DFT (r2SCAN) run on Y2AsTe (R3m) finished: volume = 27.2 Å³/atom
DFT (r2SCAN) run on ordered Ga0.25Al0.75N (P3m1) finished: volume = 10.7 Å³/atom
hybrid DFT (HSE06) run on ZrMn2O6 (P-31m) (remark: not the ground state) finished: volume = 10.3 Å³/atom
SevenNet-0 (machine-learned potential) run on RhAl3 (Cmcm) finished: volume = 14.9 Å³/atom
r2SCAN+rVV10 run on Cd2MgS2Te (I-4m2) finished: volume = 27.0 Å³/atom
r2SCAN+D3(BJ) run on WSSe (R3m), +1% biaxial strain in the (0001) plane finished: volume = 19.4 Å³/atom
MACE-MPA-0 (machine-learned potential) run on ScNbO4 (C2/m) finished: volume = 14.2 Å³/atom
DFT-PBEsol run on Cu2Au3Sn (C2/m) finished: volume = 16.1 Å³/atom
r2SCAN+SOC run on RuCu2Al3 (P-3m1) finished: volume = 13.0 Å³/atom
rVV10 run on Sn2MgO2Cl2 (C2/m) finished: volume = 20.1 Å³/atom
r2SCAN+D3(BJ) run on KGaTe2 (I-42d) finished: volume = 35.0 Å³/atom
HSE06+D3 run on NbSe2I2 (C2/m) finished: volume = 30.5 Å³/atom
PET-OMat-S (machine-learned potential) run on MgMnPt4Au2N2 (I4/mmm) (remark: not the ground state) finished: volume = 14.5 Å³/atom
DFT-PBEsol run on Ba2SnBiO6 (Fm-3m) finished: volume = 15.3 Å³/atom
DFT-PBEsol run on cubic CaGeO3 perovskite (Pm-3m) finished: volume = 10.5 Å³/atom; vs observed: CaGeO3 (Pnma): volume 10.32 Å³/atom (diffraction)
DFT (r2SCAN) run on ScAgCd2 (Fm-3m) finished: volume = 19.7 Å³/atom
hybrid DFT (HSE06) run on SrBeAsH (P3m1) finished: volume = 16.2 Å³/atom
OFR2 run on LiCuHfBr6 (R3) (remark: doubtful: the cell isn't fully relaxed) finished: volume = 26.5 Å³/atom
DFT (r2SCAN) run on YCr2GeSi (I4mm) (remark: not the ground state; doubtful) finished: volume = 17.8 Å³/atom
DFT (r2SCAN) run on Cs2SrPb2Se4 (C2/m) finished: volume = 37.1 Å³/atom
DFT (r2SCAN) run on LaYPS (R3m) finished: volume = 24.3 Å³/atom
hybrid DFT (HSE06) run on SiS2 (I4/mcm) finished: volume = 17.8 Å³/atom; vs observed: SiS2 (I-42d): volume 21.34 Å³/atom (diffraction)
optB88-vdW run on Sr6Te3S2Se (C2) finished: volume = 33.0 Å³/atom
PET-OMat-S (machine-learned potential) run on ScCo2Sn (Fm-3m) finished: volume = 15.0 Å³/atom; vs observed: volume 14.81 Å³/atom (diffraction)